Computed values

When CaCl2-type CaBr2 [Pnnm, #58] is calculated with hybrid DFT (HSE06), the calculated energy band gap is 5.94 eV.

When BaTiS3 [P63mc, #186] is calculated with r2SCAN+rVV10, the calculated energy band gap is 0.15 eV. When BaTiS3 (quasi-1D hexagonal, P63cm) is measured, the band gap is 0.28 eV (optical absorption).

When SnWO4 [Pnna, #52] is calculated with DD-r2SCANH with spin-orbit coupling, the calculated energy band gap is 2.33 eV. Measurements on SnWO4 (Pnna) find a band gap of 1.7 eV (α, approximate).

We ran DD-RSH-CAM on CaAl2P2 [P63/mmc, #194] and found that its calculated energy band gap is 0.92 eV.

When CdInBr3 [Pnma, #62] is calculated with hybrid DFT (HSE06), the calculated energy band gap is 2.67 eV.

When CsAlAs2O7 [P21/c] is calculated with hybrid DFT (HSE06), the calculated energy band gap is 5.45 eV.

When CaMgGe [Pnma, #62] is calculated with DD-r2SCANH with spin-orbit coupling, the calculated energy band gap is 0.38 eV.

When Si3(BO3)4 [I-43d, #220] is calculated with hybrid DFT (HSE06), the calculated energy band gap is 8.10 eV.

We ran DD-RSH-CAM with spin-orbit coupling on CsCaICl2 [Cmcm, #63] and found that its calculated energy band gap is 6.33 eV.

When YBiNb2O8 [C2] is calculated with hybrid DFT (HSE06), the calculated energy band gap is 3.99 eV.

We ran DFT (r2SCAN) on YbNi4Si [Cmmm, #65] and found that its calculated energy band gap is 0.00 eV.

When BeC2N3 [C2/m, #12] is calculated with r2SCAN+rVV10, the calculated energy band gap is 0.00 eV.